compound; symmetry; functional; remark; formation energy from the elements [eV/atom]; expt.
tetragonal Sc2YN3; I4/mmm; WC; doubtful: it includes the strain energy of another functional's geometry; -2.20; -
monoclinic Y2Sc3InAs6; Cm; PET-OMat-S (machine-learned potential); -; -1.13; -
monoclinic Pb2Hg2SSe3; Pm; PBE+SOC; doubtful: it includes the strain energy of another functional's geometry; -0.30; -
monoclinic Nb4Hf2C3; C2/m; PET-OMAD-S (machine-learned potential); -; -0.59; -
In3GaAsBi3; Pmm2; SCAN; doubtful: it includes the strain energy of another functional's geometry; -0.08; -
orthorhombic PbGeSi4; Imm2; r2SCAN meta-GGA; doubtful: it includes the strain energy of another functional's geometry; 0.20; -
cubic MnPd2Li; Fm-3m; MACE-MPA-0 (machine-learned potential); -; -0.38; -
cubic PdNiSi; F-43m; GGA-PBE; -; -0.16; -
hexagonal InGa2Sb3; P6_3mc; PET-OMat-S (machine-learned potential); -; -0.11; -
Co3Pd; R-3m; PET-OMat-S (machine-learned potential); -; 0.08; -
tetragonal Ca2ZrTiO6; P4/mmm; GGA-PBE; doubtful: it includes the strain energy of another functional's geometry; -3.07; -
Hf2Nb3N5; R-3m; GGA-PBE; doubtful: it includes the strain energy of another functional's geometry; -1.45; -
PbSi2S; Cm; GGA-PBE; doubtful: it includes the strain energy of another functional's geometry; 0.07; -
monoclinic AgIn5Te8; C2; GGA-PBEsol; -; -0.26; AgIn5Te8 (P-42m): formation enthalpy -507.1 kJ/mol (powder, 298 K, solid-state EMF at 420-489 K)
B2 NiSi; Pm-3m; GGA-PBE; -; -0.28; NiSi (Pnma): formation enthalpy -20.5 kcal/mol (298 K)
cervantite (SbO2); -; MACE-MPA-0 (machine-learned potential); -; -1.56; formation enthalpy -453.6 kJ/mol (298 K, Kubaschewski thermochemical tables)
Ti8Al2C3N3; P3m1; DFT-LDA; doubtful: it includes the strain energy of another functional's geometry; -1.31; -
Ta2TiC3; P-3m1; GGA-PBE; -; -0.77; -
NbMo3Se8; Imm2; MACE-MPA-0 (machine-learned potential); doubtful: it includes the strain energy of another functional's geometry; -0.68; -
HfZrTiN3; P3m1; GGA-PBE; -; -1.69; -
rhombohedral K2CdSe2O6; R-3m; revTPSS; -; -1.26; -
fluorite ZrO2; -; GGA-PBEsol; -; -3.48; ZrO2 (phase not stated): formation enthalpy -1097 kJ/mol (298 K)
monoclinic Bi2Sb2Se3STe2; Cm; r2SCAN+rVV10; doubtful: it includes the strain energy of another functional's geometry; -0.26; -
orthorhombic TiSnS4; Imma; GGA-PBEsol; -; -0.84; -